MoReS3Se (P3m1) was studied in TPSS, where its density of electronic states g(E) within roughly 0.2 eV on either side of the Fermi level equals 0.466 states/eV per atom, its spin polarisation near the Fermi level equals 21.70 % and its largest local spin magnetic moment μ_spin equals 0.488 μB.
Within PET-MAD-S 1.6 (machine-learned potential), Rb2PdAgF6 (I4/mmm) (-3% [001] uniaxial strain) is found to have a strain energy Es of 4.490 meV per atom and a longitudinal stress in uniaxial tension (+) or compression (−) of -3.148 GPa.
Within GGA-PBE, rhodium monogermanide (P63/mmc) is found to have a heat of formation of -0.46 eV per atom. Experimentally, RhGe (Pnma) has a formation enthalpy of -113.8 kJ/mol (direct synthesis calorimetry).
Ba2AgAuBi2 (P-6m2) (-2% [0001] uniaxial strain) was studied in DFT-LDA, where its calculated band-gap energy equals 0.00 eV.
Within GGA-PBEsol, Sr2CeWS6 (P4/mmm) (at a pressure of 2 GPa) is found to have a calculated band-gap energy of 0.00 eV.
Within GGA-PBE, Sr2TiSnO6 (P4/mmm) is found to have an average volume per atom of 13.0 Å³ per atom.
ordered Si0.5Ge0.5 (Imm2) was studied in GW (G₀W₀@PBE), where its calculated band-gap energy equals 0.98 eV. Experimentally, Si0.5Ge0.5 (alloy, amorphous) has an optical gap of 1.43 eV (film, hydrogenated a-Si,Ge:H, about 50 at.% Ge, magnetron sputtered, Tauc plot).
Cs2MgMnF6 (R3m) was studied in PBE+U, where its length of lattice vector a equals 6.302 Å and its c lattice constant equals 30.35 Å.
Within GGA-PBEsol, SrCu2Ga (R-3m) (+1% [0001] uniaxial strain) is found to have an average volume per atom of 20.5 Å³ per atom. Experimentally, unstrained SrCu2Ga (R-3m) has a volume of 20.96 Å³/atom (diffraction).
Within GGA-PBEsol, Ba2ScSbO6 (P4/mmm) (remark: without LO-TO splitting) is found to have a highest optical phonon frequency at Γ of 704 cm⁻¹.
A sheet of HfTiSe2Te2 (at the lattice parameters of HfZrSe2Te2) was studied in WC (remark: doubtful), where its density of electronic states g(E) within roughly 0.2 eV on either side of the Fermi level equals 0.242 states/eV per atom.
Within r²SCAN, CsMn2P2 (I4/mmm) is found to have a density of electronic states g(E) within roughly 0.2 eV on either side of the Fermi level of 0.589 states/eV per atom, a spin polarisation near the Fermi level of -18.06 % and a largest local spin magnetic moment μ_spin of 2.259 μB. Experimentally, CsMn2P2 (I4/mmm) has an ordered moment of 2.94 μB (for Mn, at 3.5 K, by neutron diffraction, on a powder).